Sn<sub>5</sub>SiGe<sub>6</sub> (P3m1, #156), (11-20) biaxial strain, ε = -2% / PBEsol / volume 26.6 Å³ per atom
TiO<sub>2</sub> (P3<sub>1</sub>21, #152) / PBE / volume 20.1 Å³ per atom [experiment: TiO2 (P42/mnm): volume = 10.39 Å³/atom (300 K, diffraction)]
CdZnSeTe (R3m, #160) / PBE / volume 29.7 Å³ per atom
S (P3<sub>1</sub>21, #152), (0001) biaxial strain, ε = +0.75% / PBE+D3(BJ) / volume 24.2 Å³ per atom [experiment: unstrained S (Fddd): volume = 25.52 Å³/atom (diffraction)]
CoAuNi<sub>2</sub>Si<sub>4</sub> (Pm, #6) / PW91 / volume 13.4 Å³ per atom
SnSi<sub>4</sub>CGe<sub>4</sub> (Cm, #8) / r²SCAN / volume 19.8 Å³ per atom
Ti<sub>3</sub>Al<sub>5</sub> (Pmmm, #47) / r²SCAN / volume 15.8 Å³ per atom
Li<sub>4</sub>PCl (R-3m, #166) / PBEsol / volume 18.0 Å³ per atom
Ga2CS (P3m1), +2.4% biaxial strain in the (10-10) plane / LDA / volume 16.0 Å³ per atom
CdMnO<sub>2</sub> (C2/m, #12), uniaxially strained by -0.8% along [100] / PBE+U / volume 12.3 Å³ per atom
tetradymite-type Sb<sub>2</sub>SeTe<sub>2</sub> / r²SCAN+D4 / volume 31.1 Å³ per atom [experiment: volume = 30.32 Å³/atom (302 K, diffraction)]
Pt<sub>3</sub>In<sub>2</sub> (P6<sub>3</sub>/mmc, #194), uniaxially strained by -1.5% along [0001] / LAK / volume 19.8 Å³ per atom